Calculated properties

Within MS1, AlBP2 in No. 156 (+0.5% [1-100] uniaxial strain) is found to have a volume of 16.1 Å³ per atom.
Sr2InTaO6 in C2/m was studied in PBEsol, where its volume equals 13.4 Å³ per atom. In the lab, it shows a volume of 13.61 Å³/atom (diffraction).
SnSiGe2 in Pmm2 (-1.6% uniaxial strain along [100]) was studied in LDA, where its volume equals 24.0 Å³ per atom.
GaPS2TeSe in No. 1 was studied in r2SCAN, where its volume equals 27.0 Å³ per atom.
Within Stillinger-Weber (force field), CdZnSSe in No. 25 ((001) in-plane biaxial strain of -1.2%) is found to have a volume of 23.4 Å³ per atom.
Within r2SCAN+rVV10, SnGeO2 in P4/nmm (+1% uniaxial strain along [100]) is found to have a volume of 15.4 Å³ per atom.
infinite-layer CaCuO2 was studied in HSE06, where its volume equals 11.7 Å³ per atom.
SrSbH in No. 11 was studied in r2SCAN+D3(BJ)-ATM+SOC, where its volume equals 25.9 Å³ per atom.